Task: estimate the GGA-PBEsol result for lanthanum platinum telluride (LaPtTe) [P-6m2].
Answer: bulk modulus B_0 97 GPa

Task: estimate the PET-OMAD-S (machine-learned potential) result for CaAg5In [I-4m2].
Answer: bulk modulus B_0 79 GPa

Q: What does GGA-PBEsol give for yttrium indium sulfide (Y3InS) [Pm-3m]?
A: The bulk modulus B_0 is 72 GPa.

Task: estimate the GGA-PBEsol result for cadmium lead antimonide (CdPbSb2) [I-42d].
Answer: bulk modulus B_0 39 GPa

Task: estimate the PET-OMat-S (machine-learned potential) result for ordered Rb0.5Na0.5ZnAs [P-3m1].
Answer: bulk modulus B_0 32 GPa

Q: What does GGA-PBEsol give for the Ta-Ti-Ir-Rh compound Ta2Ti2Ir3Rh [Fmmm]?
A: The bulk modulus B_0 is 263 GPa.

Q: What does GGA-PBEsol give for BeAg2GeO4 [I-4]?
A: The bulk modulus B_0 is 130 GPa.

Task: estimate the GGA-PBEsol result for ordered Mg0.4Zn0.6Se [R3m].
Answer: bulk modulus B_0 57 GPa

Task: estimate the GGA-PBEsol result for rhombohedral BaTiO3 [R3m] (at 16 GPa).
Answer: bulk modulus B_0 249 GPa
In the lab, BaTiO3 (rhombohedral perovskite, R3m) shows a bulk modulus of 124 GPa (175 K, high-pressure neutron powder diffraction).

Q: What does GGA-PBEsol give for Sr2Au3Pb [R-3m]?
A: The bulk modulus B_0 is 67 GPa.

Q: What does GGA-PBEsol give for the Zr-Nb-Ga compound ZrNbGa4 [F-43m]?
A: The bulk modulus B_0 is 137 GPa.

Task: estimate the SevenNet-l3i5+D3(BJ) (machine-learned potential) result for potassium tantalum bismuth oxide (K2TaBiO6) [Fm-3m].
Answer: bulk modulus B_0 143 GPa

Q: What does HSE give for the Co-Hf-V compound Co4HfV3 [Im-3m]?
A: The bulk modulus B_0 is 159 GPa.

Task: estimate the HSE result for the Sc-Ga compound Sc2Ga [I4/mmm].
Answer: bulk modulus B_0 72 GPa

Task: estimate the HSE result for the Ir-Pd-Mg compound Ir2PdMg3 [Cmmm].
Answer: bulk modulus B_0 139 GPa

Task: estimate the r²SCAN result for HgAsP [R3m].
Answer: bulk modulus B_0 24 GPa

Task: estimate the GGA-PBEsol result for ordered Ge0.25Si0.75 [P2/m].
Answer: bulk modulus B_0 88 GPa

Q: What does r²SCAN give for alpha-CdSO4 [Pmn2_1]?
A: The bulk modulus B_0 is 71 GPa.

Task: estimate the PET-OMat-S (machine-learned potential) result for ordered Zr2Ge0.5Si0.5 [I422].
Answer: bulk modulus B_0 122 GPa

Q: What does SevenNet-l3i5 (machine-learned potential) give for the Cr-Sn compound CrSn2 [P6_222] (remark: not the ground state)?
A: The bulk modulus B_0 is 52 GPa.

Task: estimate the SevenNet-0 (machine-learned potential) result for SrCdO2 [Pnma].
Answer: bulk modulus B_0 90 GPa

Task: estimate the PET-OMAD-S (machine-learned potential) result for Ca4NAsTe [Cmcm].
Answer: bulk modulus B_0 51 GPa

Q: What does GGA-PBEsol give for Sr3PbTe4 [P4/mmm]?
A: The bulk modulus B_0 is 38 GPa.

Q: What does HSE give for cadmium platinum antimonide (CdPt5Sb) [P4/mmm]?
A: The bulk modulus B_0 is 193 GPa.

Task: estimate the SevenNet-0 (machine-learned potential) result for Pb2Sb2O7 [C2/m].
Answer: bulk modulus B_0 69 GPa

Q: What does HSE give for the Cd-Nb-Ni compound CdNbNi2 [P4/mmm]?
A: The bulk modulus B_0 is 153 GPa.

Q: What does GGA-PBEsol give for ordered In0.5Al0.5S0.5Te0.5 [Pm]?
A: The bulk modulus B_0 is 28 GPa.

Task: estimate the GGA-PBEsol result for ordered In0.75Ga0.25P0.75Sb0.25 [Pmm2].
Answer: bulk modulus B_0 61 GPa

Q: What does GGA-PBEsol give for scandium nickel platinum antimonide (Sc4Ni3PtSb4) [P-43m]?
A: The bulk modulus B_0 is 117 GPa.

Task: estimate the EAM (force field) result for ordered Ta2W0.5Mo0.5 [Amm2].
Answer: bulk modulus B_0 215 GPa

Task: estimate the GGA-PBEsol result for Ag2Cu3Al2 [C2/m].
Answer: bulk modulus B_0 133 GPa

Task: estimate the WC result for TaAlSn [Imma].
Answer: bulk modulus B_0 98 GPa